Computed values

Within r2SCAN+rVV10, a (101̄)-oriented vanadium dioxyfluoride surface (P2/c) is found to have an E_surf of 0.2 J/m².
Within a learned potential, on slabs that it relaxed and DFT didn't, CsHf₁₂Sb₄Te₄ (Cmmm) is found to have a Wulff-averaged surface energy from slabs optimized by a machine learning interatomic potential without DFT relaxation of 0.56 J/m², a percentage area of the dominant form in the equilibrium habit, from slabs optimised with a machine-learned interatomic potential and not DFT of 65 %, an equilibrium crystal shape (ECS) flatness (slabs relaxed by ML potential, not DFT) of 3.74, an elongation of the Wulff polyhedron based on surface slabs relaxed by a machine-learned force field instead of DFT of 1.03 and an equilibrium morphology sphericity (slabs optimised by ML potential, not by DFT) of 0.68.
Within r2SCAN meta-GGA, Ca₁₁As₄Se₅ (P1̄) is found to have a shear elastic modulus of 24 GPa and a Young's modulus (Y) of 59 GPa.
NaMgZn₂GaO₅ (P2₁) was studied in HSE06 hybrid DFT, where its theoretical minimum direct band gap equals 3.73 eV.
Within r2SCAN+rVV10, La3AlBr3 (Pm-3m) is found to have a volume per atom of 33 Å^3/atom.
Pb on the Bi site (PbBi) in Bi₂MgO₄ (P4₂/mbc) was studied in the study of a defect (r2SCAN, along one configuration coordinate), where its defect Huang-Rhys factor S equals 24.6.
In₂Zr₈N₉ (P6̄m2) was studied in r2SCAN meta-GGA, where its volumetric mass density equals 6.89 g/cm³, its energy relative to competing phases equals 126 meV per atom, its cohesive energy per atom equals 6.49 eV/atom and its electronic density of states at the Fermi level N(EF) equals 0.17 per eV per atom.
Within r2SCAN meta-GGA, lanthanum(III) oxide (P2₁/m) is found to have a ⟨γ⟩_Wulff of 0.49 J/m², a proportion of the equilibrium particle surface occupied by the dominant facet type of 52 %, a flatness of the crystal's equilibrium form of 2.45, an elongation of the equilibrium crystal shape of 1.05, a sphericity of the equilibrium crystal shape of 0.76 and an energy of formation for a particle 5 nanometres in size of -3.494 eV/atom.
Within r2SCAN meta-GGA, TlAlO₂ (Pna2₁) is found to have a volume per atom of 15 Å^3/atom. In the lab, TlAlO2 (R-3m) shows a volume of 14.90 Å³/atom (diffraction).
Within r2SCAN meta-GGA, a (011̄2)-oriented delafossite AuAlO₂ surface (R3̄m) is found to have an ionization potential (IP) of 4.7 eV.
Within r2SCAN+rVV10, Hf₂PS₂ (R3̄m) is found to have a volume per atom of 20 Å^3/atom.
Within HSE06 hybrid DFT, PdTi₈Sn₁₅O₄₈ (Cmm2) is found to have a formation enthalpy of -2.1 eV/atom.
Within r2SCAN meta-GGA, WPd₃ (I4/mmm) is found to have a bulk elastic modulus of 250 GPa.
Within r2SCAN meta-GGA, Sc2ZnTe (Cmcm) is found to have a bulk elastic modulus of 60 GPa.
Ti₃VPt₄Si₄ (P4̄3m) was studied in r2SCAN meta-GGA, where its volumetric mass density equals 9.01 g/cm³, its energy relative to competing phases equals 64 meV per atom, its cohesive energy per atom equals 5.94 eV/atom and its electronic density of states at the Fermi level N(EF) equals 0.10 per eV per atom.
a (010)-oriented ordered Ta₀.₈Nb₀.₂Re surface (Pm) was studied in r2SCAN meta-GGA, where its E_surf equals 3.0 J/m².
Within r2SCAN+U, CaCeAlO₄ (I4mm) is found to have a formation enthalpy of -3.6 eV/atom.
Ni₂Sn₅ (P4/nmm) was studied in r2SCAN meta-GGA, where its volumetric mass density equals 7.90 g/cm³, its energy relative to competing phases equals 33 meV per atom, its cohesive energy per atom equals 3.75 eV/atom and its electronic density of states at the Fermi level N(EF) equals 0.46 per eV per atom.
Within r2SCAN+U+rVV10, TaVO5 (P2/c) is found to have a shear elastic modulus of 75 GPa and a Young's modulus (Y) of 191 GPa.
Ca₂NiCoN₂ (P4₂/mnm) was studied in r2SCAN meta-GGA, where its formation enthalpy equals -0.7 eV/atom.
Cs2NaBiCl6 (Fm-3m) was studied in r2SCAN+rVV10, where its volumetric mass density equals 3.78 g/cm³, its energy relative to competing phases equals -12 meV per atom and its cohesive energy per atom equals 3.25 eV/atom.
a (121)-oriented SrTa₄C₄ surface (I4/m) was studied in DFT (PBEsol), where its E_surf equals 2.3 J/m².
Within HSE06 hybrid DFT, Li₄Ta₃Mo₄Re₃N₁₆ (Amm2) is found to have a theoretical band-gap energy of 0.9 eV.
Al₂Ge₃O₉ (P321) was studied in r2SCAN meta-GGA, where its magnetization M equals 0.0 μB/atom.
Within r2SCAN+rVV10, a neutral vacancy on the Se sublattice (VSe) in Ra₃SnSi₃Se (Cc) is found to have a change in net spin moment caused by a single vacancy of 0.51 μ_B.
lithium yttrium fluoride (Ia3̄d) was studied in r2SCAN meta-GGA, where its magnetization M equals 0.0 μB/atom.
a (107)-oriented Ba₄Zn₅As₄O₃ surface (I4̄m2) was studied in r2SCAN+rVV10 (remark: may be polar), where its E_surf equals 0.8 J/m².
Within r2SCAN meta-GGA, Cu2ZnSiSe4 (I-42m) is found to have a volumetric mass density of 5.27 g/cm³, an energy relative to competing phases of 6 meV per atom and a cohesive energy per atom of 3.49 eV/atom. Measurements on Cu2ZnSiSe4 (Pmn21) find a density of 5.25 g/cm³.
Within r2SCAN meta-GGA, a (0001)-oriented LiMgOF surface (P6̄m2) is found to have an E_surf of 0.5 J/m².
Within r2SCAN meta-GGA, the (112) surface of VAl2Ge (I4/mmm) is found to have an E_surf of 1.1 J/m².
V₈Si₈As₇Te (P4mm) was studied in revTPSS, where its volumetric mass density equals 6.21 g/cm³ and its electronic density of states at the Fermi level N(EF) equals 0.24 per eV per atom.
Within r2SCAN meta-GGA, a (101)-oriented MnP-type zirconium monotelluride surface (remark: on (101), nearest to Zr) is found to have a r2SCAN N₂* dissociation barrier of 1.57 eV and a r2SCAN transition-state energy for N₂ dissociation of -0.33 eV.